First-principles data

PET-OMat-S (machine-learned potential) run on GaBBi₂ (space group P3m1), neutral gallium-site vacancy, 36-atom cell, from the pure elements finished: ΔE_f = -0.3 eV
DFT (PBEsol) run on K2TiF6 (space group P-3m1), (10-10) surface, 19.8 Å film finished: γ_surf = 0.2 J/m^2
DFT (PBEsol) run on Zn2SnGeO6 (space group C2/m) finished: formation energy per atom = -1.6 eV atom⁻¹
r2SCAN meta-GGA run on TiWMoC2 (space group R3m), neutral C vacancy (next to 3 Mo and 3 W), 35-atom cell, from the pure elements finished: ΔE_f = -0.9 eV
r2SCAN meta-GGA run on Hf₂ZrCN₂ (space group P3̄m1) finished: density of states within about 0.4 eV of the Fermi energy = 0.272 states/eV per atom
DFT (PBE) run on BaCa3Zn2N4 (space group Amm2) (remark: doubtful) finished: conduction-band effective mass = 0.37 m0
DFT (PBEsol) run on MgAl3 (space group Cmmm), neutral Al vacancy (next to 10 Al and 2 Mg), 32-atom cell finished: average outward movement of the atoms coordinating the defect site = -0.021 angstrom, largest displacement of a host atom = 0.120 angstrom
r2SCAN meta-GGA run on SnGe₄Si₇ (space group P1), arsenic substitutional on germanium (site 1 of 4), 1 in 8 finished: unit-cell parameter a = 3.944 angstrom, length of lattice vector b = 6.887 angstrom, c-axis length = 10.46 angstrom, avg. dopant–NN distance (4 neighbors) = 2.511 angstrom, relative change in volume per atom = -0.323 %
DFT (PBE) run on Mn₂Mo₃O₈ (space group P6₃mc) (remark: not the ground state; doubtful: this method may have relaxed the cell to another structure than the given one) finished: density of states within about 0.4 eV of the Fermi energy = 0.217 states/eV per atom, DOS spin polarization near E_F = 30.44 %, largest on-site spin moment = 4.400 μB; vs experiment: ordered moment = 4.2 μB (for Mn, 2 K, neutron powder diffraction)
vdW-DF-cx run on InAl4Sb5 (space group Imm2), (100) surface, 4.5 Å film finished: electron affinity = 3.5 eV
BLYP run on ordered Mg₀.₅Zn₀.₅O (space group P3m1), nickel substitutional on zinc, 1 in 9 (remark: doubtful: it includes the strain energy of another functional's geometry) finished: energy of substitution = 2.4 eV
revPBE run on In₂GaSb₃Te₉, 2D form finished: calculated bandgap = 0.2 eV
mBJ run on Na₂LiAlH₆ (space group Fm3̄m), lead substitutional on lithium, 1 in 4 (remark: doubtful) finished: M_tot per cell = 0.407 μB, largest on-site spin moment = 0.130 μB
r2SCAN meta-GGA run on (100) SrRu₂As₂ surface (space group I4/mmm), 8.3 Å film finished: vacuum work function = 4.1 eV
r2SCAN+D3(BJ) run on HfSSe (space group Cm), 2D form, 2 layers finished: cleavage energy = 0.3 J/m^2
DFT (PBEsol) run on Si2CGe (space group P3m1), P substituting for C, 1 in 9 finished: density of states within about 0.4 eV of the Fermi energy = 0.240 states/eV per atom
DFT (PBE) run on WAs2 (space group C2/m), (110) surface, 9.3 Å film finished: vacuum work function = 4.8 eV
DFT (PBE) run on (112̄0) HgZnSSe surface (space group P3m1), 6.0 Å film finished: valence band maximum below the vacuum level = 5.7 eV
DFT (PBE) run on (111) Cs₂GeI₆ surface (space group Fm3̄m), 13.1 Å film finished: vacuum work function = 5.5 eV
PET-OMat-S (machine-learned potential) run on MnSbS₃ (space group R3̄), neutral antisite sulfur on the antimony sublattice, 30-atom cell, from the pure elements (remark: doubtful: it includes the strain energy of another functional's geometry) finished: ΔE_f = 1.1 eV
PBE0@PBE run on SrCaGaTaO6 (space group I-4) finished: calculated bandgap = 6.9 eV
DFT (PBEsol) run on HfMoCN (space group P3m1), (11-20) surface, 5.9 Å film finished: density of states within about 0.2 eV of the Fermi energy = 0.603 states/eV per atom
PET-OMat-S+D3(BJ) (machine-learned potential) run on BiSbSe3 (space group R3m) finished: polycrystalline shear modulus in the Voigt-Reuss-Hill approximation = 19.34 GPa, Young's modulus (Voigt–Reuss–Hill average) = 49.84 GPa, elastic constant C11 = 76.98 GPa, elastic constant C12 = 24.88 GPa, elastic constant C13 = 26.59 GPa, elastic constant C33 = 49.66 GPa
DFT-LDA run on InGa₂PSb₂ (space group Cm) finished: calculated bandgap = 0.2 eV
DFT (PBEsol) run on ordered Al₀.₈Ga₀.₂N (space group R3m), neutral gallium-site vacancy, 40-atom cell finished: average outward movement of the atoms coordinating the defect site = 0.165 angstrom, largest displacement of a host atom = 0.208 angstrom
DFT (PBEsol) run on Co (cobalt metal) (space group Fm3̄m), (110)-oriented surface, 6.1 Å film finished: vacuum work function = 4.6 eV; vs experiment: Co (fcc, Fm-3m): work function = 5 eV
DFT (PBEsol) run on Si₃GeN₄O₂ (space group P1) finished: V/N = 12 Å3/atom
PET-OMAD-S (machine-learned potential) run on WGeSi (space group C2/m) finished: bulk modulus B = 199 GPa
r2SCAN meta-GGA run on (110) B2 cobalt monoaluminide surface, 6.0 Å film finished: density of states within about 0.2 eV of the Fermi energy = 0.770 states/eV per atom
DFT (PBEsol) run on (001) rock-salt scandium(III) nitride surface, 13.4 Å film finished: vacuum work function = 3.6 eV
DFT (PBE) run on (100) PdNiSi₂ surface (space group Pmn2₁), 10.2 Å film (remark: doubtful: it includes the strain energy of another functional's geometry) finished: γ_surf = 1.5 J/m^2
MACE-MPA-0+D3(BJ) (machine-learned potential) run on Lu₂TaNbO₈ (space group P2), neutral interstitial copper, 24-atom cell, from the pure elements finished: ΔE_f = 3.9 eV